First-principles data

According to DFT (r2SCAN), cesium lithium sulfide (CsLiS) (space group P-6m2, #187) has a formation energy per atom of -1.33 eV per atom.
At the hybrid DFT (HSE06) level, Cu5Pb intermetallic (space group R32, #155) shows a formation energy per atom of 0.12 eV per atom.
At the DFT (r2SCAN) level, Zr3VRu4 intermetallic (space group Im-3m, #229) shows a formation energy per atom of -0.55 eV per atom.
According to DFT (PBEsol), gold silicide (AuSi) (space group Immm, #71) has a formation energy per atom of 0.02 eV per atom.
According to DFT (PBEsol), Ca2PdCu intermetallic (space group Fm-3m, #225) has a formation energy per atom of -0.32 eV per atom.
According to DFT (r2SCAN), Fe3Ni4Ga intermetallic (space group P4/mmm, #123) has a formation energy per atom of -0.16 eV per atom.
According to SevenNet-l3i5 (machine-learned potential), Pd5Pb7 intermetallic (space group I4mm, #107) has a formation energy per atom of -0.24 eV per atom.
At the DFT (PBEsol) level, calcium tin lead selenide (Ca3Sn2PbSe6) (space group C2/m, #12) shows a formation energy per atom of -1.26 eV per atom.
According to PET-OMat-S+D3(BJ) (machine-learned potential), sodium magnesium hydride (Na2MgH4) (space group I4/mmm, #139) has a formation energy per atom of -0.26 eV per atom.
According to DFT-LDA, VNi intermetallic (space group P2/m, #10) (remark: doubtful: it includes the strain energy of another functional's geometry) has a formation energy per atom of -0.19 eV per atom.
According to PET-OMat-S (machine-learned potential), Ta3Ag intermetallic (space group Cmmm, #65) has a formation energy per atom of 0.10 eV per atom.
At the SCAN level, TiNbCN (space group I-4m2) shows a formation energy per atom of -1.18 eV per atom.
According to SevenNet-0 (machine-learned potential), ordered Na0.5Rb0.5BiTe2 (space group C2, #5) has a formation energy per atom of -0.54 eV per atom.
According to PET-MAD-S 1.6 (machine-learned potential), SrMgZn3 (space group I-4m2) has a formation energy per atom of -0.22 eV per atom.
At the DFT (PBEsol) level, MgSc2Ir intermetallic (space group Fm-3m, #225) shows a formation energy per atom of -0.54 eV per atom.
At the DFT (PBEsol) level, ordered Mg0.4Zn0.6Se0.2Te0.8 (space group R3m, #160) shows a formation energy per atom of -0.63 eV per atom.
At the PET-MAD-S 1.6 (machine-learned potential) level, cesium indium sulfide (CsInS2) (space group R-3m, #166) shows a formation energy per atom of -1.12 eV per atom.
At the PET-OMat-S (machine-learned potential) level, YAl2S3 (space group P-3m1) shows a formation energy per atom of -0.92 eV per atom.
According to BLYP, ordered PbS0.25Se0.5Te0.25 (space group P4/mmm, #123) has a formation energy per atom of -0.61 eV per atom.
At the revTPSS level, Y2LiSn intermetallic (space group P4/mmm, #123) (remark: doubtful: it includes the strain energy of another functional's geometry) shows a formation energy per atom of -0.50 eV per atom.
At the DFT (PBEsol) level, TaCu (space group Pnma) shows a formation energy per atom of 0.18 eV per atom.
At the DFT (PBEsol) level, CrCu3 intermetallic (space group Fm-3m, #225) (remark: not the ground state) shows a formation energy per atom of 0.30 eV per atom.
At the DFT-LDA level, hafnium palladium silicide (HfPdSi) (space group Pnma, #62) (remark: doubtful: it includes the strain energy of another functional's geometry) shows a formation energy per atom of -1.02 eV per atom.
When PdAu3 (alloy, Fm-3m) is measured, the formation enthalpy is -32 kJ/mol (298 K, direct reaction calorimetry). According to OFR2, PdAu3 intermetallic (space group I4/mmm, #139) has a formation energy per atom of -0.08 eV per atom.
According to TM, TaGeAs (space group I4mm) has a formation energy per atom of -0.41 eV per atom.
According to PET-OMAD-S (machine-learned potential), antifluorite Be2Si has a formation energy per atom of 0.22 eV per atom.
According to PET-OMAD-S (machine-learned potential), TiRuIrGa intermetallic (space group F-43m, #216) has a formation energy per atom of -0.80 eV per atom.
According to DFT (PBEsol), CaLaInSn intermetallic (space group F-43m, #216) has a formation energy per atom of -0.61 eV per atom.
According to optB88-vdW, zirconium niobium carbide (ZrNb3C4) (space group Pmmm, #47) (remark: doubtful: it includes the strain energy of another functional's geometry) has a formation energy per atom of -0.76 eV per atom.
According to DFT (r2SCAN), calcium iron oxide (Ca2FeO3) (space group P-3m1, #164) has a formation energy per atom of -2.53 eV per atom.
At the SCAN level, Rh5CuAl4 intermetallic (space group P4/mmm, #123) (remark: doubtful: it includes the strain energy of another functional's geometry) shows a formation energy per atom of -1.06 eV per atom.
According to PET-OMat-S (machine-learned potential), Hf2Mo2CN2 (space group Imm2) has a formation energy per atom of -0.80 eV per atom.